First-principles data

r²SCAN+rVV10 gives NaInBi [P4/nmm] a density of 5.76 g/cm³, an energy above competing phases of 79 meV/atom, a cohesive energy of 2.32 eV/atom and a states at Fermi level of 0.30 per eV per atom.
r2SCAN predicts that CaNiOs3Sb12 [R-3, #148] has a volume of 23.8 Å³ per atom.
r2SCAN gives La9Al5S21 [R3, #146] a formation energy of -2.11 eV per atom.
isotropic Eliashberg theory in r²SCAN gives Nb3Ag [Cmmm, #65] (spin-orbit: if heavy) a superconducting temperature by isotropic Eliashberg theory in r2SCAN, with any correction for spin-orbit coupling of 1.1 K.
linear response in r²SCAN gives CuRhSe4 [P21/c] (spin-orbit: if heavy) an electron-phonon coupling λ of 0.38.
r²SCAN+rVV10 gives GaSi2Se [P-3m1] a shear modulus of 30 GPa.
r²SCAN+D4 predicts that C6H8BN3 [Cc, #9] has a shear modulus of 8 GPa and a Young's modulus of 22 GPa.
r²SCAN+rVV10 gives the (001) surface of InAl4As5 [P21] a surface energy of 0.84 J/m².
r2SCAN gives yttrium dititanate [P21, #4] a bulk modulus of 172 GPa. Measurements on Y2Ti2O7 (Fd-3m) find a bulk modulus of 204 GPa (high-pressure X-ray diffraction).
r2SCAN predicts that Sc3ZnB4 [Pmmm, #47] (spin-orbit: if heavy) has a resistivity at 300 K of a square wire 8 nm wide in r2SCAN, with any correction for spin-orbit coupling of 24.4 μΩ cm.
r2SCAN gives Rh3Zn2Si [P-3m1, #164] (spin-orbit: if heavy) a phonon-limited resistivity at 300 K along the best direction in r2SCAN, with any correction for spin-orbit coupling of 4.48 μΩ cm, a ratio of the highest to the lowest resistivity by direction in r2SCAN, with any correction for spin-orbit coupling of 2.45, a phonon-limited resistivity at 77 K by Ziman's formula of 0.82 μΩ cm, a rise of the phonon-limited resistivity with temperature at 300 K in r2SCAN, with any correction for spin-orbit coupling of 0.370 % per K, a Drude lifetime of the electrons at 300 K in r2SCAN, with any correction for spin-orbit coupling of 41.6 fs and a plasma energy in r2SCAN, with any correction for spin-orbit coupling of 4.59 eV.
Boltzmann equation in the hybrid HSE06 gives Cu5ZnO8 [I-4m2, #119] (remark: without scattering by spins) a ratio of the best direction's lattice thermal conductivity to the worst's at 300 K by the Boltzmann equation in HSE06 of 1.31, a lattice thermal conductivity in its worst direction at 300 K by the Boltzmann equation in HSE06 of 9.01 W/(m K) and a mean lattice thermal conductivity in HSE06 at 300 K of 10.87 W/(m K).
r2SCAN gives the (010) surface of ZnAlP2N5 [Cm] a surface energy of 1.60 J/m².
PBEsol predicts that KLiLu2O4 [R3m] (compare: mixture) has a volume in PBEsol of 13.71 Å³ per atom and a formation energy in PBEsol of -2.864 eV per atom.
r²SCAN+rVV10 gives TiTe5 [Cmcm, #63] a formation energy of -0.41 eV per atom.
r²SCAN+rVV10 gives MgPdO3 [R3c] a volume of 10.2 Å³ per atom.